Computed values

According to an optimally tuned hybrid (PBE-based), gittinsite (CaZrSi₂O₇) has a tuned fraction of short-range exact exchange of 32.9 % and a position variance ⟨r²⟩ − ⟨r⟩² of the tuning Wannier function of 0.90 Å². According to r²SCAN+rVV10, In₂Ir₂O₇ (Fd3̄m) has an incompressibility of 224 GPa. At the r2SCAN meta-GGA level, the (210) surface of ScNiSn (Pnma) (no spin) shows a WF of 3.9 eV. At the r2SCAN meta-GGA level, a neutral nitrogen-site vacancy (VN) in Ga₃O₃N (R3̄m) (remark: unsure) shows a total magnetic moment difference (cell with one vacancy minus perfect cell) of 0.00 μ_B. According to the study of doping limits (r²SCAN+rVV10, against HSE06's band edges), BiCuPdS3 (P212121) has an n-type doping limit below the conduction band minimum of -0.20 eV, a p-type pinning energy relative to the VBM of -0.28 eV and a higher of the two doping limits, each measured into the gap from its band edge of -0.20 eV. According to the study of adsorption in HSE06+D4 (starting from r²SCAN+rVV10's structures), the CdAlSbTe (100) surface (Pmn2₁) (slab: large) has an E_ads(H) from HSE06+D4 of 0.37 eV. At the r2SCAN meta-GGA level, CaAl2Si2-type BaMg₂As₂ (P3̄m1) shows an average volume per atom of 27 Å3/atom. At the r2SCAN meta-GGA level, MnRuAs (P6̄2m) shows an incompressibility of 172 GPa. According to r2SCAN meta-GGA, HfZr3 (P63/mmc) has an enthalpy of formation of 0.0 eV/atom. According to r2SCAN meta-GGA, Li₂Ti₃O₇ (P2₁/m) has a net magnetic moment μ of 0.0 Bohr magnetons per atom. At the r2SCAN meta-GGA level, the (201) surface of Zr3Ge2 (P4/mbm) shows a WF of 4.0 eV. At the r²SCAN+U+rVV10 level, the Ti₂V₄O₉ (112̄) surface (C2/c) shows a surface formation energy of 1.9 J/m^2. In the lab, BaS3 (P-421m) shows an optical gap of 2.6 eV (give or take 0.1, at room temperature, from a Tauc plot of transmittance, on a polycrystalline film). According to evGW0 from r²SCAN, BaS3 (P-421m) has a smallest direct gap from eigenvalue self-consistent GW0 of 3.22 eV. At the r2SCAN meta-GGA level, Mn₂Co₂GeSi (Pmc2₁) shows an enthalpy of formation of -0.3 eV/atom. According to r2SCAN meta-GGA, the Zr₃InC (001) surface (Cmcm) has a surface formation energy of 1.8 J/m^2. At the DD-r²SCANH with spin-orbit coupling level, Cd₂Sn₂AsP₃ (C2) shows a calculated band gap Eg of 1.0 eV. At the r²SCANh level, Ag₃PTe₄ (Pmn2₁) shows a calculated Eg^dir of 0.72 eV, a density ρ of 5.91 g/cm³ and an energy above the convex hull of competing phases of 44 meV per atom. According to r2SCAN meta-GGA, IrGe₄ (P3₁21) has an enthalpy of formation of -0.1 eV/atom. According to r2SCAN meta-GGA, Ba₂Ge₂Se₅ (Pnma) has a G-modulus of 15 GPa and a Young's modulus of 38 GPa. At the r²SCAN+U level, MgV₃O₆ (P1) shows a net magnetic moment μ of 0.5 Bohr magnetons per atom. At the r2SCAN meta-GGA level, Y₂Pd₄Ga₃ (Cmce) shows an incompressibility of 121 GPa. According to r²SCANh, Mg₁₆HfSn₁₅P₃₂ (I4̄) has a net magnetic moment μ of 0.0 Bohr magnetons per atom. At the RPBE level, the RbSn₃As₃ (001) surface (Pnma) (remark: relaxed again to a c axis 9% longer than its try's) shows a RPBE-calculated oxygen adsorption energy ΔE_O* of 0.27 eV, an E_ads of CO (RPBE) of -0.10 eV and a ΔE(*O) − ΔE(*CO) (GGA-RPBE) of 0.37 eV. At the r2SCAN meta-GGA level, Mg₂CuZn (Fm3̄m) shows a G-modulus of 35 GPa and a Young's modulus of 90 GPa.